Compound; Symmetry; Case; Functional; Result; lab value
zinc blende gallium(III) phosphide; -; -; GFN1-xTB (tight binding); volume 22.5 Å³/atom; volume 20.24 Å³/atom (diffraction)
ScInAlGaN4; Imma; +0.8% biaxial strain in the (010) plane; GGA-PBEsol; "energy relative to the unstrained cell 1.815 meV/atom; mean in-plane stress, positive in tension 3.700 GPa"; -
wurtzite aluminium arsenide; P63mc; -; HSE06; calculated smallest direct gap 2.531 eV; AlAs (cubic, F-43m): smallest direct gap 2.95 eV
rhombohedral Hg2SeTe; R3m; fixed Cd2SeTe cell; GGA-PBEsol; lowest optical phonon at the zone centre (negative if imaginary) 17.05 cm⁻¹; -